Computed values

Q: What does optB86b-vdW give for monoclinic samarium oxide (Sm2O3) (space group C2/m, #12) (remark: 4f levels left out)?
A: The calculated band-gap energy is 3.79 eV.
Measurements on Sm2O3 (B-form, C2/m) find an optical gap of 5.04 eV (film, 298 K, UV absorption edge).

Task: estimate the BEEF-vdW, with its ensemble's spread result for tetragonal KO2 (space group I4/mmm).
Answer: enthalpy of formation -0.94 eV atom⁻¹
When it is measured, the formation enthalpy is -285 kJ/mol (CaC2 type).

Task: estimate the r2SCAN+U result for rhombohedral cobalt carbonate (CoCO3) (space group R-3c, #167).
Answer: bulk modulus K 134 GPa
In the lab, it shows a bulk modulus of 125 GPa.

Q: What does PET-OMat (a learned potential that was trained on PBE), at its own relaxed structure and not DFT's give for CsCl-type RuTi?
A: The volume is 14.6 A^3/atom.
Experimentally, it has a volume of 14.42 Å³/atom (diffraction).

Task: estimate the vdW-DF-cx result for argyrodite-type Ag7AsS6.
Answer: enthalpy of formation -0.07 eV atom⁻¹
Measurements on it find a formation enthalpy of -201.9 kJ/mol (powder, 298 K, EMF with solid electrolyte).

Q: What does revPBE give for hexagonal cadmium selenide?
A: The G (polycrystalline average) is 14.5 GPa, the aggregate Young's modulus is 38.8 GPa, the polycrystalline Poisson's ratio ν is 0.340, the elastic modulus C11 is 60.9 GPa, the elastic modulus C12 is 33.2 GPa and the elastic modulus C13 is 26.7 GPa.
In experiments on it, the shear modulus is 15.3 GPa, the Young's modulus is 42 GPa, the Poisson's ratio is 0.37, the C11 is 74 GPa (hexagonal, class 6mm), the C12 is 45.2 GPa (hexagonal, point group 6mm, single crystal) and the C13 is 39.3 GPa (hexagonal, single crystal, constant electric field).

Q: What does DFT (PBE) give for tetragonal zirconium silicon sulfide (ZrSiS) (space group P4/nmm, #129)?
A: The bulk modulus K is 126 GPa.
Experimentally, it has a bulk modulus of 141 GPa (tetragonal PbFCl-type, high-pressure synchrotron XRD).

Task: estimate the PBE+D3 result for CaSnO3 (space group Pnma).
Answer: calculated band-gap energy 2.53 eV
When CaSnO3 (Pnma) is measured, the band gap is 4.4 eV (orthorhombic perovskite).

Q: What does r2SCAN with independent particles and r2SCAN's gap, at 589 nm give for c-boron nitride (on the r2SCAN structure)?
A: The optical refractive index is 2.12 and the birefringence δ is 0.000.
As measured, it has a refractive index of 2.117 (zincblende, nominally at 540-590 nm). As measured, BN (hexagonal layered (hBN), P63/mmc) has a size of the birefringence of 0.9 (single crystal, at 250 nm, optically negative, imaging spectroscopic ellipsometry).

Task: estimate the DFT (PBEsol) result for trigonal cesium bismuth bromide (Cs3Bi2Br9) (space group P-3m1, #164).
Answer: calculated band-gap energy 2.38 eV
When Cs3Bi2Br9 (P-3m1) is measured, the band gap is 2.54 eV (undoped).

Task: estimate the HSE06+D3 result for ilmenite nickel titanate (remark: D3 may have made this false).
Answer: enthalpy of formation -2.53 eV atom⁻¹
When it is measured, the formation enthalpy is -1202 kJ/mol, or -2.492 eV/atom (298 K, Kubaschewski's thermochemical tables).

Q: What does revPBE+D3 give for orthorhombic Fe2CuS3 (remark: D3 may have made this false; it relaxed far from the starting structure)?
A: The enthalpy of formation is -0.50 eV atom⁻¹.

Task: estimate the RPBE result for orthorhombic tetrapotassium hexaniobate (K4Nb6O17) (space group Pna21, #33) (remark: the highest of several in any direction).
Answer: zone-centre longitudinal optic mode frequency 882 cm⁻¹

Q: What does r2SCAN0 give for monoclinic BiVO8Se2 (space group P21/c, #14)?
A: The enthalpy of formation is -1.39 eV atom⁻¹.

Task: estimate the r2SCANh result for Ca3WO6 (space group P21/c).
Answer: enthalpy of formation -3.05 eV atom⁻¹
When it is measured, the formation enthalpy is -2933 kJ/mol (298 K).

Q: What does vdW-DF-cx give for 2D layered perovskite cesium antimony iodide?
A: The lattice parameter along the a axis is 8.360 Å and the c-axis lattice parameter is 10.329 Å.
In the lab, it shows a = 8.42, c = 10.386 Å.

Q: What does r2SCANh give for alpha-calcium fluoride?
A: The volume is 13.4 A^3/atom.
As measured, it has a volume of 13.59 Å³/atom (diffraction).

Task: estimate the HSE06 hybrid DFT result for wolframite-type indium niobate.
Answer: enthalpy of formation -2.33 eV atom⁻¹

Task: estimate the optB88-vdW result for Laves phase CsBi2 (space group Fd-3m).
Answer: lattice parameter along the a axis 9.760 Å
In experiments on it, a = 9.746 Å (C15).

Task: estimate the AM05 result for monoclinic dibismuth trimolybdenum dodecaoxide (Bi2Mo3O12) (space group P21/c, #14).
Answer: volume 14.2 A^3/atom
In the lab, it shows a volume of 13.99 Å³/atom (diffraction).

Task: estimate the PBE0 result for CsCl-type TmCd (space group Pm-3m).
Answer: volume 25.0 A^3/atom
When TmCd (Pm-3m) is measured, the volume is 24.21 Å³/atom (diffraction).

Task: estimate the B3LYP result for chalcopyrite copper gallium diselenide.
Answer: Debye temperature 281 K
As measured, it has a Debye temperature of 275 K (chalcopyrite).

Task: estimate the RPBE result for tetragonal Cu3Ba2O4Cl2 (space group I4/mmm, #139).
Answer: spin magnetic moment μS on the copper atom 0.44 μ_B
When it is measured, the ordered moment is 0.58 μB (for Cu, 5 K, neutron powder diffraction).

Task: estimate the r2SCAN+D3 result for rhombohedral Bi2Se3 (space group R-3m).
Answer: lattice parameter along the a axis 4.142 Å and c-axis lattice parameter 29.353 Å
Experiment gives it a = 4.14, c = 28.7 Å (tetradymite, 298 K).

Q: What does revPBE give for cubic aluminum phosphide?
A: The TO phonon frequency at Γ is 422 cm⁻¹.
In experiments on AlP (F-43m), the zone-centre TO phonon is 438 cm⁻¹.

Task: estimate the BEEF-vdW result for rhombohedral Bi (space group R-3m).
Answer: G (polycrystalline average) 11.5 GPa, aggregate Young's modulus 29.8 GPa, polycrystalline Poisson's ratio ν 0.299, elastic modulus C11 59.1 GPa, elastic modulus C12 19.8 GPa and elastic modulus C13 16.8 GPa
In the lab, it shows a shear modulus of 12 GPa (cast), a Young's modulus of 32 GPa (rhombohedral), a Poisson's ratio of 0.33 (293 K, isotropic solid), a C11 of 63.4 GPa (at 290 K, by ultrasonic pulse echo overlap, on a single crystal), a C12 of 24.7 GPa (trigonal, single crystal, 293 K, ultrasonic) and a C13 of 24.9 GPa (α-As type).

Task: estimate the HISS result for orthorhombic VAgRb2S4 (space group Fddd, #70) (on the r2SCAN+rVV10 structure).
Answer: calculated band-gap energy 2.69 eV

Q: What does HSE06 hybrid DFT give for cubic strontium hexaboride (SrB6) (space group Pm-3m, #221) (on the r2SCAN structure)?
A: The calculated minimum direct band gap is 0.41 eV.
Measurements on it find a band gap of 1.15 eV (cubic hexaboride, single crystal, ARPES).

Q: What does r2SCANh give for chalcopyrite CuGaS2 (space group I-42d) (on the r2SCAN structure)?
A: The calculated minimum direct band gap is 1.98 eV.
When it is measured, the band gap is 2.4 eV (chalcopyrite, 300 K).

Q: What does r2SCAN+D3 give for monoclinic Li6Rb5B11O22 (space group C2, #5)?
A: The lattice parameter along the a axis is 11.543 Å, the b lattice parameter is 7.093 Å, the c-axis lattice parameter is 13.618 Å and the β angle is 106.43 °.

Task: estimate the vdW-DF3-opt2 result for NaCl-type lanthanum monotelluride.
Answer: lattice parameter along the a axis 6.434 Å
Experiment gives LaTe (Fm-3m) a = 6.436 Å (diffraction).

Q: What does DFT (PBE) give for tetragonal ZnCa2Si2O7 (space group P-421m, #113)?
A: The static dielectric constant ε0 is 13.1.
Measurements on it find a static permittivity of 11 (polycrystal, microwave measurement).